La3MnBi5 (P63/mcm): theory against experiment

### Lattice constant c
| source | value | notes |
|---|---|---|
| experiment | 6.488 Å | 193 K, diffraction |
| DFT-PBE | 6.612 Å | calculated |

### Volume
| source | value | notes |
|---|---|---|
| experiment | 29.46 Å³/atom | 193 K, diffraction |
| DFT-PBE | 30.27 Å³/atom | calculated |
| r²SCAN+rVV10 | 29.73 Å³/atom | calculated |
| DFT-r2SCAN | 30.34 Å³/atom | calculated |

### Lattice constant a
| source | value | notes |
|---|---|---|
| experiment | 9.714 Å | 193 K, X-ray diffraction |
| DFT-PBE | 9.758 Å | calculated |